{"compound": "AgGaSe2", "space_group": "Pna2_1", "method": "HSE06", "computed VBM–CBM gap [eV]": 1.51, "experiment": "AgGaSe2 (Pna21): band gap = 1.83 eV (nanostructure, UV-vis absorption edge extrapolation)"}
{"compound": "RuPtNi2Al4", "space_group": "P4mm", "system": "point defect Va(Pt) (q = 0), 32 atoms per supercell, pure elements as reference", "method": "r2SCAN+rVV10", "defect formation enthalpy ΔH_f [eV]": 1.84}
{"compound": "YSc4N5", "space_group": "C2/m", "system": "(100) facet, film thickness 13.9 Å", "method": "PBEsol", "EA [eV]": 3.60}
{"compound": "beta-Ge3N4", "space_group": "P63/m", "system": "Ni substituting for Ge, 4.17% Ni", "method": "B3PW91", "computed energy of the lowest unoccupied state relative to the highest occupied state [eV]": 1.215, "total spin moment m_s of the cell [Bohr magnetons]": 4, "largest on-site spin moment [Bohr magnetons]": 1.860}
{"compound": "chalcopyrite CdSiAs2", "system": "point defect Te(Cd), 1 of 8 replaced", "method": "r2SCAN", "a [Å]": 5.964, "lattice constant c [Å]": 10.92, "average bond length at the dopant site (4 nearest neighbors) [Å]": 2.929, "per-atom volume change ΔV/V_0 [%]": 1.294}
{"compound": "Ti3C2O", "space_group": "C2/m", "system": "(010) facet, film thickness 9.1 Å", "method": "HISS", "computed VBM–CBM gap [eV]": 0.00}
{"compound": "HfMnIrRh", "space_group": "F-43m", "system": "(110) facet, film thickness 6.6 Å", "method": "HISS", "computed VBM–CBM gap [eV]": 0.00}
{"compound": "Bi2SbGaTe6", "space_group": "Pm", "system": "2D form, 1L", "method": "PBEsol", "EA [eV]": 4.89}
{"compound": "SrS3", "space_group": "P-42_1m", "system": "(100) facet, film thickness 16.6 Å", "method": "HSE06", "EA [eV]": 3.47}
{"compound": "2H-MoTe2", "space_group": "P63/mmc", "system": "Li substituting for Mo, 1 in 8", "method": "LAK", "remark": "doubtful: it includes the strain energy of another functional's geometry", "substitution energy [eV]": 1.62}
{"compound": "LaNi2In", "space_group": "Pmma", "method": "AM05", "DOS within ~0.4 eV of E_F [states/eV per atom]": 0.682}
{"compound": "Ta2MoS5Se", "space_group": "Cm", "system": "sheet, 2 layers", "method": "HSE06+D3(BJ)", "remark": "doubtful", "E_vac − E_F [eV]": 6.08}
{"compound": "BaInO3", "space_group": "Pm-3m", "system": "point defect Va(Ba) (q = 0), 35 atoms per supercell, pure elements as reference", "method": "r2SCAN", "defect formation enthalpy ΔH_f [eV]": 10.35}
{"compound": "TiPtS3Te", "space_group": "Cm", "method": "r2SCAN+D3(BJ)", "bulk modulus B [GPa]": 40}
{"compound": "CdCN2", "space_group": "R-3m", "system": "cadmium-site vanadium, 25% V doping", "method": "rSCAN", "total spin moment m_s of the cell [Bohr magnetons]": 3, "largest on-site spin moment [Bohr magnetons]": 2.313}
{"compound": "Cu3NbS2Te2", "space_group": "Cmm2", "system": "point defect I(Te), 1 of 8 replaced", "method": "r2SCAN+D3(BJ)", "total spin moment m_s of the cell [Bohr magnetons]": 1, "largest on-site spin moment [Bohr magnetons]": 0.403}
{"compound": "CeO", "space_group": "Fm-3m", "system": "(001) facet, film thickness 14.8 Å", "method": "r2SCAN", "average nearest-neighbor distance [Å]": 2.451, "film thickness t from the outermost nuclear positions [Å]": 12.54, "separation of the closest pair of atoms [Å]": 2.386}
{"compound": "Au3Ag2In", "space_group": "Pmmn", "method": "rMS-RPBEl", "DOS within ~0.4 eV of E_F [states/eV per atom]": 0.267}
{"compound": "ZrRhCuSi2", "space_group": "I-4m2", "system": "point defect Zr(Cu) (q = 0), 25 atoms per supercell, pure elements as reference", "method": "HSE06", "remark": "doubtful: it includes the strain energy of another functional's geometry", "defect formation enthalpy ΔH_f [eV]": 0.11}
{"compound": "Ti5Te8", "space_group": "C2/m", "system": "point defect Va(Ti) (q = 0) (7-fold site), 26-atom supercell, Te-rich conditions", "method": "MACE-MPA-0 (machine-learned potential)", "defect formation enthalpy ΔH_f [eV]": 0.18}
{"compound": "TlCuTiTe3", "space_group": "P-1", "system": "point defect Tl(Te) (q = 0) (next to 3 Ti), periodic cell with 36 atoms", "method": "LDA", "computed energy of the lowest unoccupied state relative to the highest occupied state [eV]": 0.000}
{"compound": "AgAl6", "space_group": "R-3m", "system": "(11-20) facet, film thickness 4.3 Å", "method": "r2SCAN+D3(BJ)-ATM", "E_vac − E_F [eV]": 4.25}
{"compound": "AgHg2InS4", "space_group": "Cm", "method": "HSE06", "remark": "doubtful: it includes the strain energy of another functional's geometry", "E_form [eV per atom]": -0.38}
{"compound": "TaSn2S3Se3", "space_group": "P3m1", "method": "rVV10", "bulk modulus B [GPa]": 38}
{"compound": "BaSr2Cd6N6", "space_group": "P-31m", "method": "N12", "V/N [A^3/atom]": 16.8}
{"compound": "HfPdAgAl", "space_group": "F-43m", "system": "point defect Sn(Al), 1 of 8 replaced", "method": "r2SCAN", "DOS within ~0.4 eV of E_F [states/eV per atom]": 0.343}
{"compound": "La6Bi2AsTe3", "space_group": "P-1", "system": "point defect Pb(Bi), 1 of 6 replaced", "method": "rev-vdW-DF2", "remark": "doubtful: it includes the strain energy of another functional's geometry", "substitution energy [eV]": 0.84}
{"compound": "Ni2PtAuBi6", "space_group": "Pm", "method": "MACE-MPA-0 (machine-learned potential)", "S-wave velocity of the polycrystalline material [km/s]": 1.223, "Debye temperature Θ_D from the average sound velocity [K]": 140.3}
{"compound": "KOsOBr4", "system": "2D form", "method": "PBEsol", "E_vac − E_F [eV]": 6.25}
{"compound": "MgSO4", "space_group": "I-4", "method": "PBEsol", "V/N [A^3/atom]": 17.3, "experiment": "MgSO4 (Pnma): volume = 11.30 Å³/atom (4 K, diffraction)"}
{"compound": "Ta3Nb2N5", "space_group": "P-6m2", "system": "point defect Va(Nb) (q = 0), 40 atoms per supercell, pure elements as reference", "method": "r2SCAN+SOC", "defect formation enthalpy ΔH_f [eV]": 3.97}
{"compound": "RuSn2", "space_group": "I4/mcm", "method": "HSE06", "V/N [A^3/atom]": 19.3, "experiment": "volume = 19.37 Å³/atom (diffraction)"}